Calculated properties

Formula  Symmetry  Theory  Result  experiment
HfCoPdSi2  I-4m2  TPSS  density of states at the Fermi energy 0.595 states/eV per atom  -
wurtzite cadmium selenide  -  PBE+D4  G_VRH 13.34 GPa; Young's modulus (Voigt–Reuss–Hill average) 36.67 GPa; C11 67.05 GPa; C12 42.37 GPa; C13 35.53 GPa; C33 79.21 GPa  shear modulus 15.3 GPa, Young's modulus 50 GPa, C11 74.6 GPa (hexagonal, 298 K, ultrasound), C12 46.09 GPa (single crystal, 300 K), C13 39.3 GPa (hexagonal, point group 6mm, single crystal), C33 84.5 GPa (wurtzite)